DFT results

crystal & symmetry & system & experiment & functional & remark & theoretical electronic band gap [eV] \\
\hline
Sn$_{2}$Ba$_{3}$As$_{4}$ & P2$_{1}$/c & +3.6% uniaxial strain parallel to [001] & - & HSE06@PBE & doubtful: the k-points may have missed a band edge, or a crossing of bands & 1.27 \\
TaAlO$_{4}$ & Cmc2$_{1}$ & under biaxial strain of -1.5% in the (001) plane & - & vdW-DF-C09 & - & 3.53 \\
Cu$_{2}$AgIr & Pmm2 & - & - & PBEsol & - & 0.00 \\
ScAlO3 & R3c & - & - & HSE06 & - & 6.66 \\
AlGa$_{2}$InO$_{6}$ & R3 & under biaxial strain of -0.5% in the (0001) plane & - & PW91 & - & 2.35 \\
WTaAs$_{2}$Cl$_{2}$ & P-6m2 & under 6 GPa pressure & - & r2SCAN+D3(BJ) & - & 0.00 \\
Ga$_{2}$InP$_{3}$ & I-4m2 & uniaxial [100] strain of -3.6%, laterally clamped & - & r2SCAN & - & 1.46 \\
1T-HfSe$_{2}$ & P-3m1 & - & band gap = 1.13 eV & vdW-DF-cx & - & 0.30 \\
CaAl2 & Fd-3m & on the lattice of CaIr2 & - & PBEsol & - & 0.00 \\
SnGe2Se3 & Cm & - & - & GLLB-SC & - & 0.62 \\
L12 AuCu3 & Pm-3m & +1.6% biaxial strain in the (001) plane & unstrained AuCu3 (Pm-3m): band gap = 0 eV (a metal, no gap) & rSCAN & - & 0.00 \\
B20 RuGe & P2$_{1}$3 & under biaxial strain of +3% in the (001) plane & unstrained RuGe (B20 cubic, P213): band gap = 0.15 eV (ceramic, electrical resistivity) & LDA & - & 0.00 \\